Calculated properties

When Co4GaAlSn2 (Pmmm) is calculated with DFT (PBEsol), the density of electronic states g(E) within roughly 0.4 eV on either side of the Fermi level is 0.538 states/eV per atom, the electron spin polarization in an energy window around E$_{F}$ is -4.67 %, the G$_{VRH}$ is 74.86 GPa, the Young's modulus (Voigt–Reuss–Hill average) is 196.2 GPa, the frequency of the highest optical mode at Γ in the computed cell is 296.0 cm^-1 and the highest spin moment of any atom is 0.668 Bohr magnetons.
We ran WC on V3Mo2Pd (P4/mmm) (remark: doubtful: it includes the strain energy of another functional's geometry) and found that its E$_{form}$ is -0.11 eV per atom.
When B2S3 (Cmc21) (-0.5% uniaxial strain along [100]) is calculated with DFT-LDA, the V/N is 13.5 Å3/atom. In experiments on unstrained B2S3 (P21/c), the volume is 20.04 Å³/atom (diffraction).
When CaCd$_{3}$Zn (I4mm) is calculated with SevenNet-0 (machine-learned potential) (remark: without LO-TO splitting), the top zone-centre optical mode is 180 cm^-1.
We ran PET-MAD-S 1.6 (machine-learned potential) on In$_{3}$PAsSb (Imm2) and found that its G$_{VRH}$ is 25.24 GPa, its Young's modulus (Voigt–Reuss–Hill average) is 65.51 GPa, its Poisson's ratio ν$_{H}$ in the Hill approximation is 0.298, its empirically predicted hardness H$_{V}$ is 3.812 GPa, its aggregate compressional wave velocity V$_{P}$ is 4.040 km/s and its polycrystalline transverse sound velocity is 2.169 km/s.
When β-Ga$_{2}$Se$_{3}$ (Cc) is calculated with HSE06 hybrid DFT, the calculated minimum direct band gap is 2.099 eV. In experiments on it, the band gap is 1.98 eV (β, 300 K, electrical).
When SrSnO$_{3}$ (R$\bar{3}$c) is calculated with DFT-LDA, the calculated bandgap energy is 1.85 eV. Measurements on SrSnO3 (perovskite, Pnma) find an optical gap of 4.06 eV.
We ran DFT (PBEsol) on RbMg$_{2}$BO$_{3}$Br$_{2}$ (R32) (remark: without LO-TO splitting) and found that its top zone-centre optical mode is 1250 cm^-1.
When YTaN$_{2}$O (Pmc2$_{1}$) is calculated with r2SCAN meta-GGA, the E$_{form}$ is -2.20 eV per atom.
We ran DFT (PBEsol) on Pb3S2Se (P-3m1) and found that its G$_{VRH}$ is 31.93 GPa, its Young's modulus (Voigt–Reuss–Hill average) is 80.87 GPa, its single-crystal elastic constant C11 is 98.42 GPa, its single-crystal elastic constant C12 is 29.99 GPa and its single-crystal elastic constant C13 is 45.01 GPa.
When InSbTe$_{4}$ (C2/m) is calculated with optB88-vdW, the V/N is 32.7 Å3/atom.
We ran rev-vdW-DF2 on HfS$_{2}$ (R$\bar{3}$m) (+0.5% axial strain in the [0001] direction) and found that its calculated minimum direct band gap is 1.959 eV.
We ran DFT (PBEsol) on MgIr$_{2}$Sn$_{2}$ (P$\bar{3}$m1) (under biaxial strain of -0.75% in the (11$\bar{2}$0) plane) (remark: without LO-TO splitting) and found that its top zone-centre optical mode is 309 cm^-1.
When ZrTiW$_{4}$ (F$\bar{4}$3m) is calculated with r2SCAN meta-GGA, the V/N is 17.8 Å3/atom.
We ran r2SCAN+D3(BJ) on Zn$_{5}$OSe$_{4}$ (I$\bar{4}$m2) and found that its m$_{e}$* is 0.13 m₀.
We ran vdW-DF-cx on La$_{2}$ZnO$_{2}$ (I4/mmm) and found that its E$_{form}$ is -2.40 eV per atom.
We ran PBEsol+D3(BJ) on BaGa$_{2}$B$_{2}$O$_{7}$ (R32) and found that its m$_{e}$* is 0.58 m₀.
We ran MACE-MPA-0 (machine-learned potential) on BeHgSn$_{2}$As$_{4}$ (I$\bar{4}$2m) and found that its G$_{VRH}$ is 20.04 GPa, its Young's modulus (Voigt–Reuss–Hill average) is 53.73 GPa, its single-crystal elastic constant C11 is 75.99 GPa, its single-crystal elastic constant C12 is 48.46 GPa, its single-crystal elastic constant C13 is 47.86 GPa and its single-crystal elastic constant C33 is 66.99 GPa.
We ran DFT (PBEsol) on ZnTiO$_{3}$ (Cmc2$_{1}$) (-1.5% axial strain in the [010] direction) (remark: without LO-TO splitting) and found that its top zone-centre optical mode is 763 cm^-1.
When Ti$_{4}$GeC$_{2}$P (P$\bar{6}$m2) (constrained to the Hf$_{4}$GeC$_{2}$P lattice) is calculated with HSE06 hybrid DFT, the calculated bandgap energy is 0.00 eV.
We ran HSE06 hybrid DFT on Ti$_{8}$Ni$_{2}$AgPd (I4/mmm) and found that its calculated bandgap energy is 0.00 eV.
We ran SevenNet-l3i5 (machine-learned potential) on Ba$_{3}$La$_{4}$O$_{9}$ (R3) and found that its V/N is 20.1 Å3/atom.
When TiWAl (P63/mmc) is calculated with WC, the density of electronic states g(E) within roughly 0.2 eV on either side of the Fermi level is 0.552 states/eV per atom.
When Lu2AgSn (Fm-3m) (on the lattice of Y2AgSn) is calculated with SCAN, the calculated bandgap energy is 0.00 eV.